Computed values

| formula | symmetry | system | theory | remark | result | expt. |
|---|---|---|---|---|---|---|
| triclinic NaGdCl4 (sodium gadolinium chloride) | P-1 | - | an estimate of Ce³⁺'s light (PBEsol ΔSCF and a learned potential's force constants) | - | predicted Stokes shift ΔS of the Ce³⁺ activator 0.14 eV; estimated FWHM of each of the two Ce³⁺ emission bands at room temperature 145 meV | - |
| orthorhombic Sr3PtHf2O9 (strontium platinum hafnium oxide) | Cmcm | - | HSE | - | calculated min. direct gap 2.70 eV | - |
| monoclinic Cl2 S1 Zn1 | C2 | - | r²SCAN | - | formation energy -1.02 eV per atom | - |
| trigonal As6 In8 Te3 | P31m | - | r2SCAN+rVV10 | - | V/N 30.3 Å³ per atom | - |
| monoclinic Cs2 Dy1 Nd1 S2 Se2 | Pm | - | r2SCAN+rVV10 | 4f moments left out | net spin moment 0.00 μ_B/atom | - |
| Ni2Mn2Th5N9 | Immm | - | r2SCAN+rVV10 | - | site magnetic moment (max.) 2.59 μB; ferromagnetic stabilization energy relative to the lowest competing magnetic order -60 meV per magnetic atom | - |
| orthorhombic C1 Si1 | Cmc2_1 | - | HSE | - | V/N 10.4 Å³ per atom | C1 Si1 (R3m): volume = 10.35 Å³/atom (diffraction) |
| monoclinic Ag3 Cs6 Sb1 Ta2 Te12 | C2/c | - | r2SCAN+rVV10 | - | V/N 40.1 Å³ per atom | - |
| rhombohedral Ge8 O30 Ta2 Zn9 | R3 | - | an optimally tuned hybrid (PBE-based, with a spin-orbit correction) | - | calculated Eg^dir − Eg (optimally tuned hybrid) 0.00 eV | - |
| triclinic Al1 Li1 Mg2 N4 Sr2 | P1 | - | r2SCAN+U ΔSCF, scaled to measurement | - | estimated lowest 4f→5d absorption energy of Ce³⁺ 2.00 eV | - |
| monoclinic Ti3V2O9 (titanium vanadium oxide) | C2/c | - | HSE | - | net spin moment 0.00 μ_B/atom | - |
| cubic Ti3MoN4 (titanium molybdenum nitride) | I-43m | - | r²SCAN | - | formation energy -1.55 eV per atom | - |
| hexagonal C6 In1 Nb12 Si4 Tl1 | P-6 | (0001) slab | r²SCAN | - | γ_surf 1.83 J m-2 | - |
| trigonal K2NiC2 (potassium nickel carbide) | P-3m1 | - | r2SCAN+rVV10 | - | net spin moment 0.00 μ_B/atom | - |
| CaY2Be2P4ON10 | Cmm2 | - | HSE | - | calculated Eg 4.46 eV | - |
| SiS | P21/c | - | HSE06+D3 | - | calculated Eg 0.91 eV | - |
| monoclinic TlScW2O8 (thallium scandium tungsten oxide) | C2/c | - | HSE | - | calculated Eg 3.45 eV | - |
| tetragonal Ti25Mo5N29 (titanium molybdenum nitride) | P4/m | - | r²SCAN | - | site magnetic moment (max.) 0.60 μB; spontaneous magnetization 0.00 T; abs(P(EF)) 0.00 %; ferromagnetic stabilization energy relative to the lowest competing magnetic order -28 meV per magnetic atom | - |
| tetragonal La4Bi2MgO4 (lanthanum bismuth magnesium oxide) | I4/mmm | - | r²SCAN | - | crystallographic density Dx 7.55 g cm⁻³; energy relative to the most stable decomposition products 40 meV per atom; E_coh 5.70 eV per atom | - |
| hexagonal Mg-Zr compound Mg4Zr5 | P6_3mc | - | a learned potential, on a structure that the potential relaxed and DFT didn't | - | MLIP-relaxed volume (no DFT relaxation) 22.55 Å³ per atom; E_f (MLIP energy and geometry, not DFT-relaxed) 0.044 eV per atom; MLP-predicted formation energy with respect to competing phases for a structure relaxed by the MLP only, without DFT 50 meV per atom | - |
| cubic Cl1 F3 Ge1 Sn1 | P2_13 | - | derived from HSE06, and from the study of self-trapping (r2SCAN+rVV10, with the carrier's self-interaction removed), with any spin-orbit correction | - | calculated bandgap with any SOC correction, minus the depth of the hole polaron level 2.05 eV | - |
| monoclinic O16 Rb1 Sc3 Ta2 W2 | C2/c | - | HSE | - | V/N 12.7 Å³ per atom | - |
| monoclinic Ba3Cr2O8 (barium chromium oxide) | C2 | - | r2SCAN+U | - | V/N 15.7 Å³ per atom | Ba3Cr2O8 (R-3m): volume = 15.74 Å³/atom (diffraction) |
| orthorhombic Tl2HfO3 (thallium hafnium oxide) | Cmcm | - | r²SCAN | - | calculated min. direct gap 1.77 eV | - |
| monoclinic PdGaF7 (palladium gallium fluoride) | P2_1/c | - | r2SCAN+rVV10 | - | V/N 11.6 Å³ per atom | - |
| ScAu2In | P2/m | - | r²SCAN | - | net spin moment 0.00 μ_B/atom | - |
| Sr2CoGeO6 | I4/mmm | - | r2SCAN+U | the crystal is unstable | energy required to liberate one O2 molecule -6.87 eV per molecule | - |
| Ga2GeTe | P-4m2 | - | HSE | - | calculated Eg 0.95 eV | - |
| Zr2CuSi2PSe | P4/nmm | - | r2SCAN+rVV10 | - | V/N 16.6 Å³ per atom | - |
| VSbO5 | P41212 | - | r2SCAN+U+rVV10 | - | formation energy -1.91 eV per atom | - |
| orthorhombic NaV8S10 (sodium vanadium sulfide) | Pmm2 | - | r²SCAN | - | crystallographic density Dx 3.78 g cm⁻³; energy relative to the most stable decomposition products 39 meV per atom; E_coh 4.86 eV per atom | - |
| rhombohedral Li2Ni5O6 (lithium nickel oxide) | R-3m | - | r2SCAN+U+rVV10 | - | elastic shear modulus 89 GPa; Young's modulus E 222 GPa | - |